Within LDA, Pt5SiSn (space group #123) is found to have an atomic volume of 15.5 A^3/atom.

alpha-SSn (space group #62) (biaxial ε_∥ = +2.4%, (010) plane) was studied in r²SCAN, where its atomic volume equals 26.5 A^3/atom. Experimentally, unstrained SSn (Pnma) has a volume of 24.54 Å³/atom (diffraction).

Al4MgSr (space group #191) (uniaxially strained by -2% along [11-20]) was studied in r²SCAN (remark: doubtful: the k-mesh, or the interpolation on it, may be too coarse), where its atomic volume equals 22.5 A^3/atom.

BNb2P (space group #194) was studied in GGA-PBEsol, where its atomic volume equals 13.8 A^3/atom.

Within LDA, Sc2Se3 (space group Immm) is found to have an atomic volume of 22.6 A^3/atom.

Within vdW-DF, Cu7Ga (space group Fm-3m) is found to have an atomic volume of 13.0 A^3/atom.

CGa4N2O (space group #121) was studied in r²SCAN, where its atomic volume equals 11.7 A^3/atom.

Within r²SCAN, Hf2N6Ti3Zr (space group #12) (at a pressure of 3 GPa) is found to have an atomic volume of 10.6 A^3/atom.

AlFe2Pt2 (space group #12) was studied in GGA-PBEsol, where its atomic volume equals 13.4 A^3/atom.

In4Ge2TeS (space group I-4) was studied in SOGGA, where its atomic volume equals 29.4 A^3/atom.

Within GGA-PBEsol, CdN2Si (space group #122) (biaxial ε_∥ = +2.4%, (001) plane) is found to have an atomic volume of 11.9 A^3/atom.

Within GGA-PBEsol, AlAuMg (space group #63) is found to have an atomic volume of 17.9 A^3/atom.